First-principles data

1. NaInSn3Ge2 (P21212), temperature: 300: GGA-PBEsol lattice thermal conductivity in its best direction at 300 K by the Boltzmann equation in PBEsol 1.50 W/(m K), mean lattice thermal conductivity with one isotope of each element at 300 K by the Boltzmann equation in PBEsol 1.22 W/(m K), share of the heat-carrying phonons' scattering that is by four-phonon collisions at 300 K by the Boltzmann equation in PBEsol 14.1 %, free path beyond which half of the heat is carried at 300 K by the Boltzmann equation in PBEsol 67.2 nm, lattice thermal conductivity along a at 300 K by the Boltzmann equation in PBEsol 1.17 W/(m K), lattice thermal conductivity along b at 300 K by the Boltzmann equation in PBEsol 1.50 W/(m K)
2. PdPt2P6 (P21/c): r2SCAN+rVV10 bulk modulus 183 GPa
3. InAlO3 (R-3, No. 148): G0W0@r2SCAN (with r2SCAN's spin-orbit coupling added) calculated least direct gap by G0W0 with spin-orbit coupling 5.36 eV, calculated excess of the least direct gap over the band gap by G0W0 with spin-orbit coupling 0.20 eV
4. CuPt2O3 (Cccm, No. 66), temperature: 300: Boltzmann equation in r2SCAN+rVV10 (remark: without scattering by spins) mean lattice thermal conductivity in r2SCAN with dispersion forces at 300 K 50.9 W/(m K), lattice thermal conductivity in its worst direction at 300 K by the Boltzmann equation in r2SCAN 36.97 W/(m K), ratio of the best direction's lattice thermal conductivity to the worst's at 300 K by the Boltzmann equation in r2SCAN 1.61
5. Mg2Au (P4/nmm, No. 129), (110) surface plane: r²SCAN work function 3.9 eV
6. LiThSb2 (I4/mmm): r²SCAN root-mean-square Fermi velocity 5.48 10⁵ m/s, plasma frequency along a 3.93 eV, plasma frequency along b 3.93 eV, plasma frequency along c 1.17 eV, ratio of the highest to the middle plasma frequency in r2SCAN 1.0
7. MgNiO2 (I4_1/amd, No. 141), temperature: 300, mass of: Mg, mass: 58.7: Boltzmann equation in r2SCAN+U, with Mg's mass set to 58.7 mean width of the phonons, as a share of their frequency, at 300 K by the Boltzmann equation in r2SCAN+U, with one element's mass changed 1.50 %, share of the lattice thermal conductivity that is tunnelling between modes at 300 K by the Boltzmann equation in r2SCAN+U, with one element's mass changed 2.00 %, share of the heat-carrying phonons' scattering that is by four-phonon collisions at 300 K by the Boltzmann equation in r2SCAN+U, with one element's mass changed 7.0 %, free path beyond which half of the heat is carried at 300 K by the Boltzmann equation in r2SCAN+U, with one element's mass changed 379.9 nm
8. Zr2OsPtSb2 (I-42d): r²SCAN shear modulus 71 GPa, Young's modulus 185 GPa
9. chalcopyrite BeCN2: r²SCAN calculated band gap 4.4 eV
10. perovskite YTiO3 (Pnma, No. 62): r2SCAN+U, Reuss's bound at 300 K Reuss bulk modulus at 300 K by r2SCAN+U 175.2 GPa [measured: bulk modulus = 163 GPa (orthorhombic perovskite (GdFeO3 type), 295 K, synchrotron powder XRD in diamond-anvil cell)]
11. Zr3SiC2 (P63/mmc), no spin: r²SCAN volume 15 Å³ per atom
12. alpha-AgVO3: r2SCAN+rVV10 net magnetic moment 0.0 μB per atom
13. Ag2CdSiS4 (I-42m, No. 121): r2SCAN, averaged at 300 K, over all directions mean hole mass 1.17 mₑ
14. Sc3RhO6 (R-3, No. 148): r²SCAN shear modulus 73 GPa, Young's modulus 193 GPa
15. Ba2Hf2Ge3O12 (I4_1/acd, No. 142): HSE calculated least direct gap 4.70 eV, calculated band gap with spin-orbit coupling 4.70 eV
16. YZr2N3 (I4/mmm): r²SCAN spread of the superconducting gap over the Fermi surface in r2SCAN, with any correction for spin-orbit coupling 38 %, London penetration depth without defects 41 nm, coherence length without defects in r2SCAN, with any correction for spin-orbit coupling 85 nm, product of λ and the phonons' mean square energy in r2SCAN, with any correction for spin-orbit coupling 961 meV², logarithmic mean energy of the phonons that couple in r2SCAN, with any correction for spin-orbit coupling 29.0 meV
17. CsAgCuVTe4 (Pna21), temperature: 300: Boltzmann equation in r2SCAN+rVV10 mean lattice thermal conductivity in r2SCAN with dispersion forces at 300 K 0.39 W/(m K), lattice thermal conductivity in its worst direction at 300 K by the Boltzmann equation in r2SCAN 0.25 W/(m K), ratio of the best direction's lattice thermal conductivity to the worst's at 300 K by the Boltzmann equation in r2SCAN 1.87, mean width of the phonons, as a share of their frequency, at 300 K by the Boltzmann equation in r2SCAN 2.92 %, share of the lattice thermal conductivity that is tunnelling between modes at 300 K by the Boltzmann equation in r2SCAN 21.31 %
18. CaBiO3 (R3, No. 146): r²SCAN calculated least direct gap 1.61 eV
19. Li2C6H2O4·2H2O (C2/m, No. 12): HISS calculated band gap by HISS 2.82 eV, calculated excess of the least direct gap over the band gap by HISS 0.01 eV
20. Cs2InPO4 (P2_13, No. 198): HSE net magnetic moment 0.0 μB per atom
21. Pd3As2Se4 (C2/c, No. 15), temperature: 600, bands: hse06, carriers: electrons, doping: 19: phonons at Γ and the response to a field (r2SCAN+rVV10) static permittivity, as AMSET was given it 17.6, polar phonon's effective energy 18 meV
22. ScAlN2 (Pna21): r²SCAN electronic permittivity by r2SCAN 5.36
23. CuBeO2 (P42/mmc), temperature: 300: Boltzmann equation in r2SCAN+U (remark: without scattering by spins) mean lattice thermal conductivity in r2SCAN+U at 300 K 71.1 W/(m K), lattice thermal conductivity in its worst direction at 300 K by the Boltzmann equation in r2SCAN+U 44.59 W/(m K), ratio of the best direction's lattice thermal conductivity to the worst's at 300 K by the Boltzmann equation in r2SCAN+U 1.89
24. Pb2NiTeO6 (R3, No. 146), temperature: 300: Boltzmann equation in PET-OMat, on a structure that the potential relaxed and DFT didn't mean width of the phonons, as a share of their frequency, at 300 K by the Boltzmann equation in a learned potential 15.44 %